HSE06 run on FeO2 (P42nm) finished: largest single-site spin moment (m_max) = 1.878 Bohr magnetons
v2-sregTM run on CsCuAlF6 (C2), on the lattice of CsAgAlF6 finished: largest single-site spin moment (m_max) = 0.754 Bohr magnetons
r²SCAN run on BaIr (R-3m) finished: largest single-site spin moment (m_max) = 0.525 Bohr magnetons
r²SCAN run on SnNiF6 (R-3), -1% uniaxial strain along [0001] finished: largest single-site spin moment (m_max) = 1.773 Bohr magnetons, strain energy E_s = 0.250 meV/atom, applied uniaxial stress (σ > 0 for tension) = -0.619 GPa
LC-ωPBE run on Pb2VI6 (C2/m) finished: largest single-site spin moment (m_max) = 2.838 Bohr magnetons
LDA run on MnCaF6 (R-3), -4.5% uniaxial strain along [0001] finished: largest single-site spin moment (m_max) = 2.785 Bohr magnetons
HISS run on CuIn2O4 (P4/ncc) (remark: not the ground state) finished: largest single-site spin moment (m_max) = 0.718 Bohr magnetons
SOGGA run on CsOsF6 (cesium hexafluoroosmate(V)) (R-3m) finished: largest single-site spin moment (m_max) = 2.164 Bohr magnetons
PBEsol run on Tl2MoNaF6 (Fm-3m), +2% biaxial strain in the (111) plane finished: largest single-site spin moment (m_max) = 1.879 Bohr magnetons, strain energy E_s = 1.880 meV/atom, mean biaxial stress (tension positive) = 0.984 GPa
r²SCAN run on RbOsF6 (R-3m) finished: largest single-site spin moment (m_max) = 1.674 Bohr magnetons
r²SCAN run on Mn2BeO3 (Imm2), on the lattice of BeZn2O3 finished: largest single-site spin moment (m_max) = 4.101 Bohr magnetons
B1WC run on MnSiO3 (manganese metasilicate) (Pmma), on the lattice of CuSiO3 finished: largest single-site spin moment (m_max) = 4.511 Bohr magnetons
HSE06 run on MnCr2S4 (P-1), on the lattice of MnCr2Se4 (remark: doubtful) finished: largest single-site spin moment (m_max) = 4.642 Bohr magnetons; vs experimental value: unstrained MnCr2S4 (Fd-3m): ordered moment 4.7 μB (powder, for Mn, 4.2 K, neutron diffraction)
PBEsol run on Mn2SrBa2O8 (R-3m), +1.5% biaxial strain in the (0001) plane finished: largest single-site spin moment (m_max) = 1.438 Bohr magnetons, strain energy E_s = 2.562 meV/atom, mean biaxial stress (tension positive) = 1.823 GPa
HSE06 run on La2FeZnO6 (R-3), at 10 GPa finished: largest single-site spin moment (m_max) = 1.850 Bohr magnetons
r²SCAN run on NiMg2O3 (P-3m1) finished: largest single-site spin moment (m_max) = 1.667 Bohr magnetons